According to PBE+D3(BJ), TaWMo2Se8 in P3m1 has a cell length a of 3.317 Å, a lattice parameter c of 25.39 Å, a D_calc of 8.158 g/cc, an average nearest-neighbor distance ⟨dNN⟩ of 2.547 Å, a shortest Mo nearest-neighbour distance of 2.535 Å and a distance from Mo to its farthest first-shell neighbor of 2.535 Å. According to DFT (r2SCAN), ordered Ta0.5Nb0.5N in P-6m2 (P-6m2 order with 62% unlike pairs) (remark: doubtful: it includes the strain energy of another functional's geometry) has an E − E(P-6m2 order, 25% unlike pairs) of 0.723 meV/atom. At the revTPSS level, SbFeO3 in R3m (remark: not the ground state) shows a largest atomic spin magnetic moment of 3.027 μ_B. At the PET-OMAD-S (machine-learned potential) level, RhCuAl2 in P4/mmm (-1% biaxial strain in the (001) plane) (remark: without LO-TO splitting) shows a highest Γ-point phonon frequency of 360 cm-1. At the DFT-PBEsol level, cubic perovskite SnTiO3 shows a heat of formation of -2.26 eV atom⁻¹. At the DFT-PBEsol level, a 2D form of Sn3CdO4 shows an average nearest-neighbor distance ⟨dNN⟩ of 2.161 Å, a thickness t measured between outermost atomic centres of 2.279 Å, a cell length a of 4.186 Å, a b of 7.186 Å and an avg. NN distance at the Cd site (4 neighbors) of 2.180 Å. At the DFT-PBEsol level, Mn3CuO4 in R-3m shows a heat of formation of -1.10 eV atom⁻¹. At the PBEsol0 level, ScInO3 in R32 shows a calculated direct band gap of 5.209 eV. At the PET-OMAD-S (machine-learned potential) level, TiSi3C4 in P3m1 shows a mean atomic volume of 11.0 A^3/atom. At the rev-vdW-DF2 level, Ge2Sb2S5 in P-3m1 shows a calculated bandgap energy of 0.38 eV. According to DFT-PBEsol, ordered Sn0.5Si0.5O2 in Cmmm (Pm order with 67% unlike pairs) has a mean atomic volume of 9.9 A^3/atom. At the rev-vdW-DF2 level, SnPbTe2 in Pmn2_1 shows a D_calc of 7.186 g/cc, an average nearest-neighbor distance ⟨dNN⟩ of 3.157 Å, a cell length a of 4.551 Å, a b of 12.91 Å, a lattice parameter c of 4.570 Å and a mean first-shell distance ⟨R⟩ for the Te site of 3.200 Å. At the optB88-vdW level, Al2NP in P3m1 shows a G_Hill of 63.88 GPa, an E_Hill of 160.7 GPa, an elastic stiffness c11 of 191.5 GPa, an elastic stiffness c12 of 68.17 GPa, an elastic stiffness c13 of 55.66 GPa and an elastic stiffness c33 of 256.4 GPa. According to DFT-PBEsol, PdCo3 in Cmmm has a net spin moment of 1.36 μB per atom. At the LAK level, TaV7N8 in Fmm2 (remark: doubtful: it includes the strain energy of another functional's geometry) shows a heat of formation of -1.25 eV atom⁻¹. At the DFT-PBE level, BaCd2P2 in P-3m1 (+1% biaxial strain in the (11-20) plane) (remark: doubtful) shows a ⟨ε∞⟩ of 12.80 and a long-wavelength refractive index n∞ averaged over polarisation directions of 3.578. At the HSE06@PBE level, RbCdGeAs2 in P-1 (-3.6% uniaxial strain along [100]) shows a calculated direct band gap of 1.361 eV. Measurements on Sn (I41/amd) find a volume of 27.06 Å³/atom (298 K, diffraction). At the PBEsol+SOC level, face-centered cubic tin shows a mean atomic volume of 26.5 A^3/atom. According to DFT (LDA), a 2D form of ZrSSe (remark: doubtful) has an E_vac − E_VBM of 5.87 eV. According to WC, TiNbN2 in P-6m2 has a net spin moment of 0.00 μB per atom. In the lab, Mg2SiO4 (Fd-3m) shows a highest zone-centre phonon of 834 cm⁻¹ (Raman). According to MACE-MPA-0 (machine-learned potential), ringwoodite (magnesium orthosilicate) (remark: without LO-TO splitting) has a highest Γ-point phonon frequency of 770 cm-1. According to revTPSS, YSc2In3N6 in C2/m (+1.5% biaxial strain in the (010) plane, other dimensions held) (remark: doubtful) has a hole effective mass mh* harmonically averaged over directions of 0.566 m_e. At the SCAN level, ScGe2SbTe5 in P3m1 (at 1 GPa) shows a calculated bandgap energy of 0.29 eV. According to DFT-PBE, ordered Sn0.25Si0.75O2 in C2 (at 9 GPa) has a calculated bandgap energy of 3.34 eV. According to DFT-PBE, epsilon-cobalt monosilicide (at 8 GPa) has a mean atomic volume of 10.5 A^3/atom. According to DFT-PBE, Pb2SnSe2Te in P3m1 (at 1.5 GPa) has a calculated bandgap energy of 0.19 eV. At the hybrid DFT (HSE06) level, manganese(II) chloride in R-3m (on the lattice of CoCl2) shows a net spin moment of 1.67 μB per atom. Experiment gives HfO2 (monoclinic, P21/c) a smallest direct gap of 5.61 eV (powder, 300 K, diffuse reflectance). According to GW (G₀W₀@PBEsol), cubic hafnium oxide in Fm-3m has a calculated direct band gap of 5.368 eV. At the DFT-PBE level, ordered Hf0.5Zr0.5N in P-3m1 (P-3m1 order with 12% unlike pairs) shows a mean density of states in a window of roughly ±0.4 eV centred on EF of 0.266 states/eV per atom and an energy relative to the P3m1 ordering of 1.227 meV/atom. At the DFT (LDA) level, CdGe2SiTe5 in P3m1 (-2.4% biaxial strain in the (0001) plane) shows a mean density of states in a window of roughly ±0.2 eV centred on EF of 0.545 states/eV per atom and a mean in-plane stress (negative in compression) of -0.848 GPa. In experiments on InS (Pnnm), the volume is 23.29 Å³/atom (diffraction). According to PET-MAD-S 1.6+D3(BJ) (machine-learned potential), indium monosulfide in C2/m has a mean atomic volume of 22.8 A^3/atom. According to DFT-PBEsol, Bi2RuFeO6 in R3 (remark: doubtful) has a mean atomic volume of 12.1 A^3/atom.